We ran evGW0@r2SCAN on Al5GaSbAs5 (P3m1) (-3% isotropic strain within the (0001) plane) and found that its calculated minimum vertical band gap is 1.569 eV. We ran PBE0 on MgCN2 (R-3m) (+1% isotropic strain within the (11-20) plane) and found that its calculated bandgap energy is 5.68 eV. When zinc-blende BP (F-43m) (uniaxially strained by -2% along [110]) is calculated with HSE, the calculated minimum vertical band gap is 4.011 eV. Experiment gives BP (F-43m) a smallest direct gap of 4.25 eV (film, photo- and electroreflectance). We ran PBEsol+DMFT on rhombohedral NiMnLa2O6 and found that its calculated bandgap energy is 2.67 eV. Experiment gives NiMnLa2O6 (monoclinic B-site ordered double perovskite, P21/c) a band gap of 1.42 eV (ceramic, UV-visible absorption). We ran MS-PBEl on CdIn2F4 (I4/mmm) and found that its calculated minimum vertical band gap is 1.481 eV. When Hg6CdSe7 (R3m) is calculated with r²SCAN, the volume per atom is 29.4 Å3/atom. We ran DFT-LDA on Al3PO7 (R3m) and found that its average electron effective mass is 0.45 mₑ. When Ga2AgNaTe4 (I-4) is calculated with AM05 (remark: doubtful: the cell and its end members may not have kept one structure), the ΔH_mix relative to AgGaTe2 (I-42d) and NaGaTe2 (I-42d) is 22.55 meV per atom.